{"compound": "FeLaSn2Ta", "space_group": "Cmmm", "system": "periodic 2/2 multilayer", "method": "r2SCAN meta-GGA", "cell volume per atom [Å³ per atom]": 23.4}
{"compound": "Co8Fe2NbW", "space_group": "P-4m2", "system": "periodic 1/1 multilayer", "method": "DFT (PBEsol)", "cell volume per atom [Å³ per atom]": 11.4}
{"compound": "CsCl-type FeV", "method": "DFT-LDA", "cell volume per atom [Å³ per atom]": 11.1, "experimental value": "volume 12.32 Å³/atom (diffraction)"}
{"compound": "NbAs2", "space_group": "C2/m", "method": "DFT (PBEsol)", "cell volume per atom [Å³ per atom]": 17.7, "experimental value": "volume 18.01 Å³/atom (295 K, diffraction)"}